First-principles data

compound  space group  system  method  remark  volume [Å³ per atom]  lab value
ordered TiSi0.5Ge0.5  P2/m, No. 10  +3% biaxial strain in the (001) plane  GGA-PBE  -  16.2  -
magnesium tin zinc oxide (MgSnZn2O4)  P-42m, No. 111  -0.8% uniaxial strain along [001]  GGA-PBEsol  -  13.4  -
WMoO6  P4/mmm  at 5 GPa  GGA-PBE  -  13.6  -
ordered Ba0.5Ca0.5F2  R-3m, No. 166  +2% biaxial strain in the (0001) plane  GGA-PBE  -  17.7  -
zirconium tantalum carbide (ZrTaC2)  R-3m, No. 166  +1.2% uniaxial strain along [0001]  PET-OMat-S (machine-learned potential)  -  12.1  -
strontium zirconium selenide (SrZrSe3)  P6_3/mmc, No. 194  at 1.5 GPa  PET-OMat-S (machine-learned potential)  -  26.8  -
cadmium zinc tungsten oxide (CdZnW2O8)  P2, No. 3  -  GGA-PBE  -  12.3  -
Ba2SrTi3O9  P4mm  +1.6% biaxial strain in the (001) plane  PET-OMat-S+D3(BJ) (machine-learned potential)  -  12.9  -
strontium titanium ruthenium oxide (Sr2TiRuO6)  P4/mmm, No. 123  -  GGA-PBE  -  12.2  -
K2SrH2I2  P4/mmm  at 4 GPa  r2SCAN+D3(BJ)  -  29.1  -
indium phosphide (InP)  -  +2.4% biaxial strain in the (001) plane  GGA-PBEsol  -  25.9  unstrained InP (F-43m): volume = 25.41 Å³/atom (diffraction)
titanium sulfide (TiS2)  P-3m1, No. 164  +2.4% biaxial strain in the (0001) plane  GFN1-xTB (tight binding)  doubtful: it relaxed to a cell whose proportions differ from the given one's by over 8%  17.9  unstrained TiS2 (P-3m1): volume = 19.14 Å³/atom (diffraction)
LuGe2TaO6  P4/mmm, No. 123  -  GGA-PBEsol  -  13.6  -
AgIn4 intermetallic  I4/mmm, No. 139  -  GGA-PBEsol  -  23.2  -
HfTi3O8  P2  +2% uniaxial strain along [001]  GFN1-xTB (tight binding)  -  9.7  -
LaScSn  I4/mmm  -  GGA-PBEsol  -  28.4  -
hcp Mg  P63/mmc  at 3 GPa  GGA-PBE  -  21.2  Mg (P63/mmc) at ambient pressure: volume = 23.24 Å³/atom (diffraction)
iron nickel oxide (FeNi2O4)  Fd-3m, No. 227  +0.8% biaxial strain in the (001) plane  GGA-PBE  doubtful  9.6  -
magnesium cadmium zinc oxide (Mg2CdZnO4)  P3m1, No. 156  P3m1 order with 30% unlike pairs  MACE-MPA-0 (machine-learned potential)  -  13.3  -
Si4Ge3C  P-43m, No. 215  -  GFN1-xTB (tight binding)  -  19.5  -
Cu2Al3  P-3m1  -  GGA-PBE  -  15.0  -
GeBi2Sb2Se7  P3m1, No. 156  -1% biaxial strain in the (0001) plane  rVV10  -  27.9  -
chromium titanium hafnium nitride (CrTi2HfN4)  Pmmm, No. 47  -1% biaxial strain in the (001) plane  GGA-PBEsol  -  9.5  -
Cd2Ge2N3Cl3  R3, No. 146  -  SevenNet-0 (machine-learned potential)  -  17.4  -